Computed values

rhombohedral Al2PSb(11-20) surface (R3m, No. 160), 4.1 Å film | DFT (r2SCAN) | calculated band gap: 2.16 eV
InGa5Al2P6Sb2 (Pm) | DFT-PBEsol | calculated band gap: 0.00 eV
monoclinic Cd4ZnSSe2Te2 (Cm, No. 8) | HSE06@PBE | calculated band gap: 1.03 eV
BaSi2, slab model of the (11-20) surface, about 10 Å thick | DFT (LDA) | calculated band gap: 0.00 eV
TiIrSi2 (Pmc21), (010) surface, 4.6 Å film | DFT (r2SCAN) | calculated band gap: 0.00 eV
cubic diamond (C), (110) surface, 6.3 Å film, hydrogen-capped | HSE06@PBE | calculated band gap: 3.02 eV [expt.: bulk C (diamond, Fd-3m): band gap = 5.5 eV (300 K)]
monoclinic SnSSe (Cm, No. 8), ultrathin sheet, 1 layer | PBE+rVV10L | calculated band gap: 0.93 eV [expt.: SnSSe (alloy, P-3m1): band gap = 1.59 eV (nanostructure, diffuse reflectance)]
B33 NiZr(010) surface, 9.9 Å film | DFT (LDA) | calculated band gap: 0.00 eV [expt.: bulk NiZr (CrB type, Cmcm): band gap = 0 eV (a metal, no gap)]
rhombohedral InScO3 (R3c, No. 161) | DFT-PBE | calculated band gap: 2.76 eV
monoclinic Al4GeO8(001) surface (C2/m, No. 12), 7.6 Å film | HSE06@PBE | calculated band gap: 3.70 eV
tetragonal NbGaO4 (I-4m2, No. 119) | DFT (r2SCAN) | calculated band gap: 2.23 eV
β-GaSe, ultrathin sheet, 4 layers | r2SCAN+D3(BJ) | calculated band gap: 1.58 eV [expt.: GaSe (P63/mmc): band gap = 3.5 eV (film, doped, 1 layer, 77 K, scanning tunnelling spectroscopy)]
MoTaSe4, ultrathin sheet | DFT (r2SCAN) | calculated band gap: 0.00 eV
trigonal Ga2TeSe (P-3m1, No. 164), ultrathin sheet, 4 layers | PBE+D3(BJ) | calculated band gap: 0.74 eV [expt.: GaTe0.5Se0.5 (alloy, monoclinic, C2/m): band gap = 1.8 eV (nanostructure, photoluminescence)]
PbS, slab model of the (001) surface, about 12 Å thick, with Hg for the outermost Pb | rVV10 | calculated band gap: 0.00 eV
BiSb3Se3Te3 (Cm) | PBE0@PBE | calculated band gap: 0.78 eV
tetragonal AlGa2As2Sb(100) surface (I-4m2, No. 119), 4.2 Å film | DFT-PBE | calculated band gap: 1.05 eV
Ta3NbAs4P4 (Cm) | DFT-PBEsol | calculated band gap: 0.00 eV
hexagonal Pb2Mg (P-6m2, No. 187) | DFT (LDA) | calculated band gap: 0.00 eV
hexagonal Ge(10-10) surface (P6_3/mmc, No. 194), 10.3 Å film | SCAN | calculated band gap: 0.00 eV
hexagonal ZnPbTe2 (P6_3mc, No. 186), ultrathin sheet, 2 layers | hybrid DFT (HSE06) | calculated band gap: 1.31 eV
hexagonal CuCs3O (P6_3/mmc, No. 194) | PBE0 | calculated band gap: 3.08 eV
CsKAgInBr6 (F-43m) | DFT (LDA) | calculated band gap: 0.00 eV
monoclinic Nb2LiNaO6 (C2/c, No. 15) | HSEsol | calculated band gap: 5.19 eV
Li2TaNbO6 (R3) | HSE06@PBE | calculated band gap: 5.47 eV
AlGaMgO4 (R3m), (11-20) surface, 7.9 Å film | BLYP | calculated band gap: 2.39 eV
alpha-CsSO2F (Pnma) | hybrid DFT (HSE06) | calculated band gap: 6.23 eV
ZrPbO4 (I41/amd) | mBJ | calculated band gap: 1.97 eV
Mo3SeS5, ultrathin sheet | WC | calculated band gap: 1.65 eV
TiCl4 (P2/c) | PBE+D3(BJ) | calculated band gap: 2.42 eV
3C-SiC (F-43m) | RPBE+D3 | calculated band gap: 1.37 eV [expt.: band gap = 2.39 eV (cubic, 300 K)]
GaAlO3 (R-3), (0001) surface, 13.4 Å film | HSE06@PBE | calculated band gap: 5.27 eV [expt.: GaAlO3 (alloy, R-3c): band gap = 6.45 eV (film, XPS energy-loss onset)]